DFT results

Formula	Symmetry	Method	Result	measured
cubic Rh2MnSi	Fm-3m	DFT-PBE	largest atomic moment 3.61 μB; magnetisation 1.02 T; size of the spin polarisation at Fermi level 22 %; lead of parallel spins over the best other order 61 meV per magnetic atom	-
trigonal EuAl2Ge2	P-3m1	DFT-r2SCAN	largest atomic moment 6.79 μB; magnetisation 0.73 T; size of the spin polarisation at Fermi level 72 %; lead of parallel spins over the best other order 0.0 meV per magnetic atom	saturation moment per atom = 1.4 μB (trigonal CaAl2Si2-type, single crystal, 2 K, isothermal magnetization)
Sr7Fe2O10	I4/mmm	r2SCAN+U	largest atomic moment 3.73 μB; magnetisation 0.00 T; lead of parallel spins over the best other order -248 meV per magnetic atom	-
trigonal ZnNi3Mn5F18	P321	r2SCAN+U	largest atomic moment 4.26 μB; magnetisation 0.68 T; lead of parallel spins over the best other order -29 meV per magnetic atom	-
SrCoCuP2	P4/nmm	DFT-r2SCAN	largest atomic moment 0.64 μB; magnetisation 0.08 T; size of the spin polarisation at Fermi level 14 %; lead of parallel spins over the best other order 0.0 meV per magnetic atom	-
TaMnCo4Al2	R-3m	DFT-r2SCAN	largest atomic moment 3.27 μB; magnetisation 0.71 T; size of the spin polarisation at Fermi level 100 %; lead of parallel spins over the best other order 8.4 meV per magnetic atom	-
Sc7Os2Te2	Imm2	DFT-r2SCAN	largest atomic moment 0.35 μB; magnetisation 0.00 T; size of the spin polarisation at Fermi level 0.0 %; lead of parallel spins over the best other order -3 meV per magnetic atom	-
C14 Nb2Co3Si	-	DFT-r2SCAN	largest atomic moment 0.04 μB; size of the spin polarisation at Fermi level 8 %	-
hexagonal ThFe2Ni3	P6/mmm	DFT-r2SCAN	largest atomic moment 2.85 μB; magnetisation 0.88 T; size of the spin polarisation at Fermi level 48 %; lead of parallel spins over the best other order 47 meV per magnetic atom	-
orthorhombic Mn2OF2	Pna2_1	r2SCAN+U	largest atomic moment 4.14 μB; magnetisation 0.00 T; lead of parallel spins over the best other order -77 meV per magnetic atom	-
tetragonal copper iron diselenide	P-42m	DFT-r2SCAN	largest atomic moment 3.29 μB; magnetisation 0.00 T; lead of parallel spins over the best other order -374.5 meV per magnetic atom	-
Mn3TiO6	P1	r2SCAN+U	largest atomic moment 3.92 μB; magnetisation 0.00 T; lead of parallel spins over the best other order -29 meV per magnetic atom	-